Calculated properties

1. CaSn4Te5 (Immm): r²SCAN+rVV10 mean net atomic charge of Ca from Bader analysis 1.45 e, mean net atomic charge of Sn from Bader analysis 0.71 e, mean net atomic charge of Te from Bader analysis -0.86 e
2. monoclinic KNaZnO2 (C2/c, No. 15): r2SCAN meta-GGA second-order elastic constant C46 8.8 GPa
3. monoclinic Sc4GeAsSe2 (P2/m, No. 10): r2SCAN meta-GGA E_form -1.61 eV/atom
4. monoclinic Ta2Cr3B4 (P21/c, No. 14): r2SCAN meta-GGA N(EF) 0.49 per eV per atom
5. triclinic C16H18S2 (P-1, No. 2): r²SCAN+rVV10 electron effective mass along a direction 4° from [100] 0.89 m_0, electron effective mass at 5° from the b axis 2.3 m_0
6. monoclinic CoFeBr6 (C2/m, No. 12): r²SCAN+U+rVV10 m*_DOS (electrons) 5.2 m_0, effective density of states in the conduction band at 300 K 2.9e+20 cm^-3, energy separation to the next conduction band of the same spin 0.00 eV, mh 3.0 m_0, hole density-of-states effective mass 3.7 m_0, hole effective density of states (Nv) at 300 K 1.8e+20 cm^-3
7. monoclinic Sc6C2ON2 (C2/m, No. 12): r2SCAN meta-GGA number of electrons outside the atoms per formula unit 0.58
8. tetragonal ScHfInAl (P4mm, No. 99): r2SCAN meta-GGA Hf NQCC (absolute value) 913 MHz, max. NQR freq. (Hf) 196 MHz, electric field gradient Vzz at In -13.8 ×10²¹ V/m², EFG asymmetry parameter η at the In site 0.00, In NQCC (absolute value) 258 MHz, max. NQR freq. (In) 42.9 MHz
9. tetragonal inverse spinel zinc germanate: r2SCAN meta-GGA shear modulus 77.8 GPa, Young's modulus 205 GPa, Poisson coefficient 0.32, volumetric mass density 6.11 g/cm^3, bulk modulus of elasticity 187 GPa, elastic anisotropy index Aᵁ 0.75 [expt.: Zn2GeO4 (R-3): bulk modulus = 117.8 GPa (powder, 295 K, synchrotron X-ray diffraction in a diamond anvil cell); Zn2GeO4 (hexagonal, R-3): density = 4.82 g/cm³]
10. Ti3Ni5 (Ibam): r2SCAN meta-GGA E_form -0.39 eV/atom
11. Sr2PdZn2 (Amm2): r2SCAN meta-GGA electric field gradient Vzz at Pd 7.07 ×10²¹ V/m², EFG asymmetry parameter η at the Pd site 0.86, Pd NQCC (absolute value) 113 MHz, max. NQR freq. (Pd) 30.5 MHz
12. tetragonal Sr3CaMg2 (P4/mmm, No. 123): r2SCAN meta-GGA shear modulus 10.6 GPa, Young's modulus 26.6 GPa, Poisson coefficient 0.25, volumetric mass density 2.36 g/cm^3, bulk modulus of elasticity 17.8 GPa, elastic anisotropy index Aᵁ 1.9